- orthorhombic Zn2BaAs2, geometry optimized with r2SCAN: HLE17 computed bandgap 0.89 eV [lab value: Zn2BaAs2 (tetragonal ThCr2Si2-type (beta), I4/mmm): band gap = 0.23 eV (ceramic, four-probe dc conductivity)]
- monoclinic MnCoNiLi3O6 (C2, monoclinic): LAK cell parameter a 5.006 Å, lattice parameter b 8.672 Å, length of lattice vector c 5.043 Å, angle β between lattice vectors a and c 109.39 °